Simulation summary

SG4 run on Mg2TiCd (P4/mmm, tetragonal) finished: mean atomic volume = 19 A^3/atom
N12 run on ErNiSb (F-43m, cubic), on the lattice of ErNiBi finished: density of electronic states g(E) within roughly 0.2 eV on either side of the Fermi level = 2.868 states/eV per atom, average vF = 0.651 10⁵ m/s, spin polarisation in the vicinity of the Fermi level = -88.53 %, highest spin magnetic moment among all atomic sites = 2.480 Bohr magnetons
MS1 run on Fe2NiSi (P4/mmm, tetragonal) finished: net spin moment = 1.1 μB per atom; vs experimental value: Fe2NiSi (inverse Heusler, Hg2CuTi type, F-43m): saturation moment per atom = 1.025 μB (SQUID magnetometry)
PBEsol run on Ti4CoO8 (C2/m) finished: mass density = 4.522 g/cc, nearest-neighbor distance averaged over all atoms = 1.945 Å, cell length a = 9.276 Å, lattice constant b = 5.886 Å, c lattice constant = 6.841 Å, lattice parameter β (conventional cell) = 131.9 deg